Computed values

crystal & space group & method & enthalpy of formation [eV/atom] & experiment \\
\hline
Li$_8$IrO$_6$ & #148 & r²SCAN & -1.80 & - \\
Cs$_2$NaTlF$_6$ & #225 & r2SCAN+rVV10 & -2.75 & - \\
BaRuZnSb2 & P4/nmm & r²SCAN & -0.57 & - \\
Na2MoO4 & Fd-3m & r²SCAN & -2.24 & formation enthalpy -1468.1 kJ/mol (298 K) \\
K$_2$Ag$_2$SiTe$_4$ & #72 & r2SCAN+rVV10 & -0.55 & - \\
Li$_4$P$_2$Se$_6$ & #12 & r2SCAN+D4 & -0.84 & - \\
AgAuPS$_3$ & #5 & r2SCAN+D4 & -0.16 & - \\
Na(ClO$_4$)Ne$_4$ & #216 & PBE0 & -0.31 & - \\
K$_2$Mn$_2$Fe$_8$TiO$_{17}$ & #166 & r2SCAN+U & -1.95 & - \\
CdVF4 & P21/c & r2SCAN+U & -2.73 & - \\
Cr7WO12 & R-3 & r2SCAN+U & -2.27 & - \\
Pd$_2$ZrGa & #194 & GGA-PBE & -0.75 & - \\
Ca$_2$Pr$_7$Cu$_2$Bi$_9$ & #147 & GGA-PBE & -0.82 & - \\
LiSc$_2$Re$_3$ & #194 & r²SCAN & -0.15 & - \\
Na$_2$MgGeO$_4$ & #7 & r2SCANh & -2.22 & - \\
GeSbH$_4$Cl$_3$ & #1 & r2SCAN+D4 & -0.41 & - \\
half-Heusler LiZnSb & - & GGA-PBE & -0.38 & - \\
Li$_3$Ni$_4$RuO$_8$ & #166 & r²SCAN & -1.43 & - \\
Sr$_4$MgCrO$_4$(CO$_3$)$_2$ & #5 & r2SCAN+U+rVV10 & -2.62 & - \\
Na$_{13}$Hg$_5$ & #164 & GGA-PBE & -0.15 & - \\
Bi$_2$CoMnO$_6$ & #14 & r2SCAN+U & -1.50 & - \\
Pr$_2$Mo$_4$O$_{15}$ & #2 & r2SCAN+rVV10 & -2.59 & - \\
Li2ZrF6 & P42/mnm & r²SCAN & -3.67 & - \\
spinel Lu$_2$MnS$_4$ & - & r²SCAN & -1.99 & - \\
MnFeF$_8$ & #12 & r2SCAN+U & -2.24 & - \\
AsTeCl & #164 & r2SCAN+D4 & -0.36 & - \\
SmOBr & #129 & rev-vdW-DF2 & -3.02 & formation enthalpy -941.3 kJ/mol (with estimated heat capacities, at 298 K, by Knudsen effusion) \\
CuGaGeS$_4$ & #82 & r2SCANh & -0.61 & - \\
Na$_2$LiMoF$_6$ & #14 & r2SCAN+U & -2.98 & - \\
LuCuMg$_3$S$_5$ & #63 & r²SCAN & -1.56 & - \\
Hg2OCl & C2/c & HSE & -0.45 & - \\
Cs$_2$CoCrS$_4$ & #12 & r2SCAN+rVV10 & -1.05 & - \\